Relaxed structures from a DFT study of Cu on Al's site in AlP (F-43m)

They can include metastable forms and reference structures, such as a clean host or a free molecule. Learned potentials proposed many of the starting structures, and made any amorphous part.

A periodic cell (Al26CuP27), relaxed in DD-RSH-CAM with forces of up to 0.19 eV/Å left:
54
Lattice="-8.2175 0 8.2175 0 8.2175 8.2175 -8.2175 8.2175 0" pbc="T T T"
Al -5.468 5.452 0.018
Al -2.722 0.014 2.713
Al -2.747 5.464 2.729
Al -5.486 8.22 2.744
Al -8.217 10.921 2.713
P -4.119 4.106 4.105
P -6.85 6.84 4.111
P -9.593 9.585 4.113
Al -0.036 5.453 5.449
Al -5.492 0.05 5.473
Al -2.752 2.739 5.478
Al -5.488 5.465 5.486
Al -8.223 8.203 5.473
Al -5.492 10.941 5.473
P -6.861 4.089 6.844
P -9.595 6.838 6.844
P -4.115 6.845 6.843
P -6.86 9.577 6.845
P -12.332 9.592 6.859
P -9.599 12.322 6.851
Cu -8.261 0.057 8.223
Al -8.227 5.458 8.21
Al -2.739 5.489 8.226
Al -10.963 8.205 8.212
Al -5.485 8.204 8.21
Al -13.727 10.936 8.246
Al -8.225 10.948 8.211
P -9.596 4.09 9.578
P -12.333 6.845 9.585
P -6.86 6.837 9.576
P -15.064 9.537 9.599
P -9.598 9.583 9.579
P -4.119 9.582 9.575
P -12.336 12.328 9.582
P -6.863 12.32 9.586
P -9.553 15.072 9.561
Al -5.495 5.471 10.947
Al -8.227 8.206 10.941
Al -10.967 10.953 10.952
Al -5.484 10.953 10.95
Al -8.231 13.703 10.953
P -9.601 6.847 12.31
P -12.339 9.591 12.314
P -6.874 9.595 12.309
P -15.076 12.307 12.306
P -9.599 12.332 12.315
P -12.335 15.067 12.317
Al -10.979 8.223 13.676
Al -8.259 10.947 13.696
Al -10.962 13.689 13.695
P -9.632 9.571 15.012
P -15.011 14.974 14.995
P -12.328 12.311 15.054
Al -10.949 10.929 16.412

A periodic cell (Al26CuP27, charge +2, net moment 2 μB), relaxed in DD-RSH-CAM:
54
Lattice="-8.2175 0 8.2175 0 8.2175 8.2175 -8.2175 8.2175 0" pbc="T T T"
Al -2.743 2.739 0.036
Al -5.472 5.46 0.026
Al -2.756 0.047 2.74
Al -0.05 2.742 2.725
Al -8.197 5.463 2.746
Al -2.761 5.487 2.74
Al -5.481 8.197 2.739
P -4.118 4.099 4.099
P -6.861 6.844 4.105
P -9.592 9.583 4.11
Al -5.479 0.047 5.46
Al -8.189 2.736 5.478
Al -2.752 2.739 5.468
Al -10.949 5.474 5.486
Al -5.478 5.485 5.46
Al -0.043 5.463 5.455
Al -8.225 8.213 5.479
Al -2.753 8.198 5.466
Al -5.489 10.941 5.474
P -6.853 4.121 6.83
P -9.589 6.84 6.843
P -4.124 6.847 6.842
P -12.327 9.58 6.844
P -6.859 9.579 6.84
P -9.596 12.307 6.838
Al -5.49 2.745 8.164
Al -8.226 5.478 8.21
Al -2.765 5.461 8.171
Al -10.954 8.213 8.209
Al -5.498 8.213 8.209
Al -8.226 10.946 8.209
Cu -8.224 16.409 8.212
P -9.604 4.121 9.586
P -12.331 6.847 9.572
P -6.864 6.842 9.575
P -15.072 9.578 9.576
P -9.595 9.58 9.577
P -4.129 9.58 9.575
P -12.344 12.303 9.591
P -6.859 12.309 9.579
P -9.626 15.025 9.601
Al -5.504 5.477 10.934
Al -8.229 8.213 10.941
Al -10.96 10.941 10.95
Al -5.487 10.957 10.951
P -9.595 6.844 12.313
P -12.335 9.579 12.319
P -6.862 9.581 12.308
P -15.067 12.303 12.309
P -9.6 12.303 12.33
P -12.335 15.032 12.318
P -12.323 12.303 15.05
P -15.047 15.025 15.032
P -9.592 9.568 15.068

A periodic cell (Al26CuP27, charge +2, net moment 2 μB), relaxed in DD-RSH-CAM with forces of up to 0.11 eV/Å left:
54
Lattice="-8.2175 0 8.2175 0 8.2175 8.2175 -8.2175 8.2175 0" pbc="T T T"
Al -5.456 5.453 0.023
Al -2.763 0.045 2.739
Al -0.042 2.738 2.723
Al -2.76 5.483 2.735
Al -8.204 5.453 2.762
Al -5.466 8.217 2.754
P -4.117 4.095 4.1
P -6.861 6.845 4.106
P -9.594 9.58 4.111
Al -0.051 5.465 5.448
Al -5.48 0.046 5.455
Al -2.752 2.739 5.468
Al -10.959 5.481 5.478
Al -5.483 5.483 5.458
Al -8.227 8.215 5.479
Al -5.49 10.955 5.478
P -6.863 4.111 6.827
P -9.594 6.836 6.841
P -4.132 6.849 6.833
P -12.325 9.577 6.843
P -6.859 9.579 6.839
P -9.595 12.307 6.839
Al -5.495 2.74 8.168
Al -8.226 5.479 8.21
Al -2.771 5.466 8.159
Al -10.955 8.214 8.21
Al -5.497 8.217 8.21
Al -8.225 10.949 8.211
P -9.606 4.111 9.577
P -12.33 6.847 9.577
P -6.862 6.84 9.576
P -15.038 9.585 9.612
P -9.596 9.58 9.578
P -4.127 9.583 9.57
P -12.345 12.309 9.587
P -6.861 12.311 9.578
P -9.656 14.981 9.646
Al -5.502 5.482 10.936
Al -8.226 8.218 10.942
Al -10.957 10.954 10.949
Al -5.487 10.962 10.948
P -9.601 6.846 12.306
P -12.327 9.591 12.328
P -6.866 9.586 12.31
P -15.069 12.309 12.309
P -9.603 12.305 12.335
P -12.339 15.044 12.315
Al -10.957 8.231 13.696
Al -8.236 10.942 13.707
P -15.002 14.978 14.999
P -9.578 9.54 15.078
P -12.319 12.303 15.051
Cu -8.235 8.226 16.418
Al -10.948 10.943 16.425

A periodic cell (Al26CuP27, charge +1, net moment 1 μB), relaxed in DD-RSH-CAM with forces of up to 0.12 eV/Å left:
54
Lattice="-8.2175 0 8.2175 0 8.2175 8.2175 -8.2175 8.2175 0" pbc="T T T"
Al -2.727 0.062 2.72
Al -2.733 5.448 2.731
Al -8.21 5.487 2.745
Al -5.463 8.2 2.753
P -4.119 4.088 4.105
P -6.843 6.832 4.125
P -9.577 9.584 4.122
Al -5.499 0.061 5.492
Al -2.734 2.752 5.48
Al -10.959 5.491 5.479
Al -5.491 5.451 5.488
Al -8.211 8.209 5.486
Al -2.763 8.207 5.451
P -9.59 6.844 6.849
P -4.13 6.838 6.836
P -6.845 9.592 6.837
P -6.867 4.072 6.853
P -12.315 9.588 6.856
P -9.585 12.324 6.853
Cu -8.223 0.117 8.214
Al -13.695 5.489 8.227
Al -8.22 5.471 8.211
Al -2.752 5.488 8.201
Al -10.955 8.211 8.224
Al -5.493 8.21 8.206
Al -13.709 10.942 8.236
Al -8.219 10.95 8.215
P -9.579 4.079 9.569
P -12.31 6.829 9.592
P -6.859 6.844 9.582
P -15.035 9.538 9.624
P -9.6 9.593 9.587
P -4.125 9.586 9.565
P -12.336 12.321 9.588
P -6.858 12.326 9.578
P -9.605 15.028 9.598
Al -5.483 5.494 10.95
Al -8.232 8.216 10.945
Al -16.417 10.944 10.946
Al -5.491 10.962 10.944
Al -10.967 10.96 10.963
P -9.597 6.834 12.303
P -12.336 9.576 12.321
P -6.868 9.588 12.312
P -15.065 12.324 12.314
P -9.596 12.33 12.325
P -12.329 15.082 12.324
Al -8.233 5.484 13.682
Al -8.254 10.944 13.698
Al -13.692 10.964 13.687
P -9.635 9.545 15.018
P -15.06 15.03 15.048
P -12.326 12.329 15.062
Al -10.952 10.945 16.405

A periodic cell (Al26CuP27, charge +1, atomic moments summing to 1.7 μB), relaxed in r2SCAN:
54
Lattice="-8.2175 0 8.2175 0 8.2175 8.2175 -8.2175 8.2175 0" pbc="T T T"
Al -2.732 2.725 0.017
Al -0.029 2.726 2.722
Al -2.76 5.48 2.735
Al -5.495 8.202 2.729
P -4.121 4.105 4.099
P -6.867 6.845 4.103
P -9.599 9.585 4.105
Al -8.204 2.721 5.485
Al -2.755 2.738 5.469
Al -10.951 5.465 5.486
Al -5.48 5.481 5.465
Al -0.025 5.476 5.471
Al -8.229 8.212 5.475
Al -2.741 8.204 5.474
Al -5.49 10.935 5.473
P -6.854 4.114 6.834
P -9.589 6.843 6.844
P -4.119 6.853 6.845
P -12.335 9.581 6.841
P -6.862 9.579 6.841
P -9.594 12.317 6.838
Al -5.498 2.729 8.186
Al -8.226 5.47 8.21
Al -2.746 5.475 8.189
Al -10.96 8.21 8.206
Al -5.495 8.212 8.212
Al -8.229 10.943 8.209
Al -5.491 13.689 8.227
Cu -8.223 16.41 8.212
P -15.107 9.548 9.546
P -9.599 4.115 9.586
P -6.865 6.844 9.574
P -12.338 6.852 9.571
P -9.595 9.577 9.575
P -4.118 9.58 9.576
P -12.335 12.312 9.588
P -6.864 12.316 9.576
P -9.578 15.086 9.562
Al -5.501 5.47 10.936
Al -8.224 8.213 10.944
Al -5.484 10.954 10.945
Al -8.215 13.689 10.947
Al -2.751 8.231 10.953
Al -10.959 10.936 10.95
P -9.592 6.847 12.313
P -12.336 9.579 12.317
P -6.855 9.585 12.314
P -15.069 12.313 12.316
P -9.597 12.309 12.327
P -12.334 15.031 12.319
Al -5.484 8.231 13.683
P -9.559 9.54 15.096
P -12.333 12.309 15.054
P -15.091 15.087 15.073
